HSE06 hybrid DFT gives the (101) facet of LaInOSe2 (P4/nmm) (film thickness 7.8 Å) a theoretical minimum direct band gap of 2.336 eV.
WC gives Ag2TlAsS4 (I222) a theoretical minimum direct band gap of 0.962 eV.
r2SCAN meta-GGA predicts that the (11-20) facet of MgAcReO6 (P312) (film thickness 10.5 Å) has a theoretical minimum direct band gap of 1.240 eV.
DFT-LDA predicts that vacancy-ordered double perovskite rubidium hexachlorohafnate has a theoretical minimum direct band gap of 3.957 eV.
GLLB-SC gives ordered Hf0.75Zr0.25S2 (R-3m) a theoretical minimum direct band gap of 2.092 eV.
r²SCAN+rVV10 gives AlAsO4 (Cmmm) a theoretical minimum direct band gap of 2.350 eV.
HSE06 hybrid DFT gives the (11-20) facet of In2Ga2PSb3 (P3m1) (film thickness 10.8 Å) a theoretical minimum direct band gap of 1.356 eV.
HSE12s gives the (11-20) facet of potassium metathioborate (R-3c) (film thickness 7.8 Å) a theoretical minimum direct band gap of 3.928 eV.
HSE06 hybrid DFT predicts that the (100) facet of BaMgSnAs2 (Cmc2_1) (film thickness 4.5 Å) has a theoretical minimum direct band gap of 1.901 eV.
GGA-PBEsol gives KLi2AsBr6 (R-3) a theoretical minimum direct band gap of 3.255 eV.
HISS gives a freestanding sheet of USb2O6 (C2/m) (2-layer stack) a theoretical minimum direct band gap of 3.855 eV.
vdW-DF3-opt2 gives the (001) facet of SrP2 (P2_1/c) (film thickness 8.9 Å) (remark: doubtful: the cells may differ in a second way, such as a distortion that only some of them made, so their differences needn't come from the stated change) a theoretical minimum direct band gap of 0.400 eV. In experiments on bulk SrP2 (P21/c), the smallest direct gap is 1.5 eV (UV-vis spectroscopy).